{"compound": "ScInSi2O7", "space_group": "C2/m", "method": "DFT-PBEsol", "volumetric mass density [g/cm3]": 4.190, "average nearest-neighbour interatomic distance [angstrom]": 1.726, "lattice parameter a [angstrom]": 10.25, "length of lattice vector b [angstrom]": 8.579, "unit cell dimension c [angstrom]": 6.574, "lattice angle β of the conventional cell [deg]": 115.9}
{"compound": "NaRhO2", "space_group": "Fd-3m, No. 227", "method": "DFT-PBE", "volumetric mass density [g/cm3]": 5.902, "average nearest-neighbour interatomic distance [angstrom]": 2.166, "lattice parameter a [angstrom]": 8.924, "⟨d⟩ from the Na site to its 6 NNs [angstrom]": 2.392}
{"compound": "TiPdSi4", "space_group": "Amm2", "method": "DFT-PBEsol", "volumetric mass density [g/cm3]": 5.200, "average nearest-neighbour interatomic distance [angstrom]": 2.528, "lattice parameter a [angstrom]": 3.624, "length of lattice vector b [angstrom]": 3.672, "unit cell dimension c [angstrom]": 12.79, "⟨d⟩ from the Pd site to its 10 NNs [angstrom]": 2.671}
{"compound": "In3P2As", "space_group": "C222, No. 21", "method": "DFT-PBE", "volumetric mass density [g/cm3]": 4.885, "average nearest-neighbour interatomic distance [angstrom]": 2.594, "lattice parameter a [angstrom]": 6.021, "length of lattice vector b [angstrom]": 18.05, "unit cell dimension c [angstrom]": 6.023}
{"compound": "VOCl", "space_group": "P2/c, No. 13", "method": "rev-vdW-DF2", "volumetric mass density [g/cm3]": 3.676, "average nearest-neighbour interatomic distance [angstrom]": 2.074, "lattice parameter a [angstrom]": 3.202, "length of lattice vector b [angstrom]": 7.478, "unit cell dimension c [angstrom]": 4.985, "lattice angle β of the conventional cell [deg]": 129.2, "measured": "a = 3.29 Å (2 K, neutron powder diffraction, on the paper's own axes); VOCl (FeOCl type, Pmmn): density 3.44 g/cm³ (298 K, pycnometer)"}
{"compound": "Zr3TiS4Se4", "space_group": "P3m1, No. 156", "method": "PBE+D3(BJ)", "volumetric mass density [g/cm3]": 4.771, "average nearest-neighbour interatomic distance [angstrom]": 2.564, "lattice parameter a [angstrom]": 3.633, "unit cell dimension c [angstrom]": 23.32, "⟨d⟩ from the Zr site to its 6 NNs [angstrom]": 2.610}
{"compound": "HfZrSe4", "space_group": "P21/m, No. 11", "method": "DFT-PBE", "volumetric mass density [g/cm3]": 6.871, "average nearest-neighbour interatomic distance [angstrom]": 2.707, "lattice parameter a [angstrom]": 7.383, "length of lattice vector b [angstrom]": 3.955, "unit cell dimension c [angstrom]": 10.02, "lattice angle β of the conventional cell [deg]": 104.6}
{"compound": "InGaSeTe", "space_group": "P42/mcm, No. 132", "method": "DFT-PBEsol", "volumetric mass density [g/cm3]": 6.174, "average nearest-neighbour interatomic distance [angstrom]": 2.726, "lattice parameter a [angstrom]": 8.065, "unit cell dimension c [angstrom]": 6.469}
{"compound": "Ag2PbGeO4", "space_group": "Ama2, No. 40", "method": "DFT-r2SCAN", "volumetric mass density [g/cm3]": 7.710, "average nearest-neighbour interatomic distance [angstrom]": 1.974, "lattice parameter a [angstrom]": 8.979, "length of lattice vector b [angstrom]": 9.273, "unit cell dimension c [angstrom]": 5.790, "average O-site bond length (first coordination sphere) [angstrom]": 2.086}
{"compound": "Lu3Mn3Ga2Si", "space_group": "P-6", "system": "spins alternating (0001) planes", "method": "DFT-PBEsol", "volumetric mass density [g/cm3]": 9.161, "average nearest-neighbour interatomic distance [angstrom]": 2.651}
{"compound": "Ni2Au3Al3", "space_group": "P4mm, No. 99", "method": "DFT-PBEsol", "volumetric mass density [g/cm3]": 11.38, "average nearest-neighbour interatomic distance [angstrom]": 2.560, "lattice parameter a [angstrom]": 3.250, "unit cell dimension c [angstrom]": 10.90, "average Au-site bond length (first coordination sphere) [angstrom]": 2.705}
{"compound": "Al3B5Sb8", "space_group": "P3m1", "method": "PBE+D3(BJ)", "volumetric mass density [g/cm3]": 5.798, "average nearest-neighbour interatomic distance [angstrom]": 2.276, "lattice parameter a [angstrom]": 3.696, "unit cell dimension c [angstrom]": 26.86, "average Sb-site bond length (first coordination sphere) [angstrom]": 2.499}
{"compound": "LuSiGeNbO8", "space_group": "I-4m2, No. 119", "method": "DFT-r2SCAN", "volumetric mass density [g/cm3]": 6.080, "average nearest-neighbour interatomic distance [angstrom]": 1.759, "lattice parameter a [angstrom]": 6.681, "unit cell dimension c [angstrom]": 6.077, "⟨d⟩ from the Lu site to its 8 NNs [angstrom]": 2.273}
{"compound": "Au2PdIn", "space_group": "Pmmm, No. 47", "method": "DFT-PBEsol", "volumetric mass density [g/cm3]": 15.03, "average nearest-neighbour interatomic distance [angstrom]": 2.864, "lattice parameter a [angstrom]": 4.026, "⟨d⟩ from the Pd site to its 12 NNs [angstrom]": 2.886}
{"compound": "SnMo2ReS8", "space_group": "P3m1, No. 156", "method": "PBE+D3(BJ)", "volumetric mass density [g/cm3]": 5.651, "average nearest-neighbour interatomic distance [angstrom]": 2.444, "lattice parameter a [angstrom]": 3.284, "unit cell dimension c [angstrom]": 23.70, "⟨d⟩ from the Sn site to its 6 NNs [angstrom]": 2.525}
{"compound": "SbB3N4", "space_group": "Pmm2", "method": "PBE+D3(BJ)", "volumetric mass density [g/cm3]": 3.331, "average nearest-neighbour interatomic distance [angstrom]": 1.481, "lattice parameter a [angstrom]": 2.638, "length of lattice vector b [angstrom]": 6.464, "unit cell dimension c [angstrom]": 6.147, "⟨d⟩ from the Sb site to its 3 NNs [angstrom]": 2.234}
{"compound": "AlGaSnO5", "space_group": "P2/m, No. 10", "method": "DFT-PBE", "volumetric mass density [g/cm3]": 5.241, "average nearest-neighbour interatomic distance [angstrom]": 1.913, "lattice parameter a [angstrom]": 10.67, "length of lattice vector b [angstrom]": 3.106, "unit cell dimension c [angstrom]": 11.41, "lattice angle β of the conventional cell [deg]": 98.05}
{"compound": "NaCl-type CuO", "method": "DFT-PBEsol", "volumetric mass density [g/cm3]": 7.248, "average nearest-neighbour interatomic distance [angstrom]": 2.089, "lattice parameter a [angstrom]": 4.177, "⟨d⟩ from the Cu site to its 6 NNs [angstrom]": 2.089, "measured": "CuO (monoclinic, C2/c): density 6.45 g/cm³ (293 K)"}
{"compound": "cubic CdF2", "method": "DFT-r2SCAN", "volumetric mass density [g/cm3]": 6.332, "average nearest-neighbour interatomic distance [angstrom]": 2.340, "lattice parameter a [angstrom]": 5.404, "minimum distance from Cd to any other atom [angstrom]": 2.340, "measured": "density 6.34 g/cm³ (single crystal), a = 5.388 Å (cubic)"}
{"compound": "β-Li3PO4", "method": "DFT-PBE", "volumetric mass density [g/cm3]": 2.421, "average nearest-neighbour interatomic distance [angstrom]": 1.704, "lattice parameter a [angstrom]": 6.148, "length of lattice vector b [angstrom]": 5.275, "unit cell dimension c [angstrom]": 4.898, "⟨d⟩ from the P site to its 4 NNs [angstrom]": 1.560, "measured": "density 2.46 g/cm³ (lithiophosphate, measured specific gravity), a = 6.115, b = 5.234, c = 4.845 Å (on the paper's own axes)"}
{"compound": "Li2NbSbO6", "space_group": "R3, No. 146", "method": "DFT-PBEsol", "volumetric mass density [g/cm3]": 4.792, "average nearest-neighbour interatomic distance [angstrom]": 1.976, "lattice parameter a [angstrom]": 5.230, "unit cell dimension c [angstrom]": 14.24, "⟨d⟩ from the Sb site to its 6 NNs [angstrom]": 2.010}
{"compound": "FeAuB8", "space_group": "C2/m", "method": "DFT-PBEsol", "remark": "doubtful", "volumetric mass density [g/cm3]": 6.857, "average nearest-neighbour interatomic distance [angstrom]": 1.768, "lattice parameter a [angstrom]": 6.803, "length of lattice vector b [angstrom]": 2.886, "unit cell dimension c [angstrom]": 8.890, "lattice angle β of the conventional cell [deg]": 109.7}
{"compound": "CuCo5Se8", "space_group": "F-43m, No. 216", "method": "DFT-PBEsol", "volumetric mass density [g/cm3]": 7.044, "average nearest-neighbour interatomic distance [angstrom]": 2.296, "lattice parameter a [angstrom]": 9.773, "⟨d⟩ from the Se site to its 4 NNs [angstrom]": 2.334}
{"compound": "antiperovskite La3InN", "method": "DFT-PBE", "volumetric mass density [g/cm3]": 6.679, "average nearest-neighbour interatomic distance [angstrom]": 2.782, "lattice parameter a [angstrom]": 5.138, "⟨d⟩ from the La site to its 2 NNs [angstrom]": 2.569, "measured": "density 6.821 g/cm³ (cubic, calculated from X-ray lattice parameter), a = 5.102 Å (single crystal, single-crystal diffraction)"}
{"compound": "Zn3As2", "space_group": "Ia-3", "system": "+1% biaxial strain in the (001) plane", "method": "DFT-PBE", "volumetric mass density [g/cm3]": 5.370, "average nearest-neighbour interatomic distance [angstrom]": 2.489, "d_min(As–first shell) [angstrom]": 2.476, "longest As bond length in the first coordination shell [angstrom]": 2.589, "εzz (z normal to the (001) plane) [%]": -1.109, "measured": "unstrained Zn3As2 (phase not stated): density 5.53 g/cm³ (300 K)"}
{"compound": "PbCdSTe", "space_group": "Pmm2, No. 25", "method": "DFT-PBEsol", "volumetric mass density [g/cm3]": 7.494, "average nearest-neighbour interatomic distance [angstrom]": 2.937, "lattice parameter a [angstrom]": 4.161, "length of lattice vector b [angstrom]": 6.136, "unit cell dimension c [angstrom]": 4.160, "⟨d⟩ from the Cd site to its 6 NNs [angstrom]": 2.984}
{"compound": "InGa3Sb4", "space_group": "P-4m2", "method": "DFT-PBEsol", "remark": "doubtful", "volumetric mass density [g/cm3]": 5.596}
{"compound": "cubic SrTiO3", "space_group": "Pm-3m", "method": "DFT-PBEsol", "volumetric mass density [g/cm3]": 5.141, "average nearest-neighbour interatomic distance [angstrom]": 2.111, "lattice parameter a [angstrom]": 3.899, "⟨d⟩ from the Sr site to its 12 NNs [angstrom]": 2.757, "measured": "density 5.13 g/cm³ (specific gravity), a = 3.905 Å"}
{"compound": "Pb2ZrSnO6", "space_group": "P4mm", "method": "DFT-PBEsol", "volumetric mass density [g/cm3]": 8.505, "average nearest-neighbour interatomic distance [angstrom]": 2.138, "lattice parameter a [angstrom]": 5.796, "unit cell dimension c [angstrom]": 4.187, "⟨d⟩ from the Sn site to its 5 NNs [angstrom]": 2.044}
{"compound": "Zn6AlBi", "space_group": "R-3m, No. 166", "method": "DFT-PBE", "volumetric mass density [g/cm3]": 7.022, "average nearest-neighbour interatomic distance [angstrom]": 2.679, "lattice parameter a [angstrom]": 4.324, "⟨d⟩ from the Al site to its 14 NNs [angstrom]": 2.883}
{"compound": "Bi2CuO4", "space_group": "I4/mmm, No. 139", "method": "DFT-PBEsol", "volumetric mass density [g/cm3]": 9.552, "average nearest-neighbour interatomic distance [angstrom]": 2.173, "lattice parameter a [angstrom]": 3.917, "unit cell dimension c [angstrom]": 12.36, "⟨d⟩ from the Bi site to its 4 NNs [angstrom]": 2.333, "measured": "Bi2CuO4 (P4/ncc): density 8.56 g/cm³"}
{"compound": "Al8P3As5", "space_group": "Cm, No. 8", "system": "Cm order with 54% unlike pairs", "method": "DFT-PBE", "volumetric mass density [g/cm3]": 3.154, "average nearest-neighbour interatomic distance [angstrom]": 2.424, "lattice parameter a [angstrom]": 26.17, "length of lattice vector b [angstrom]": 3.994, "unit cell dimension c [angstrom]": 6.912, "lattice angle β of the conventional cell [deg]": 95.04}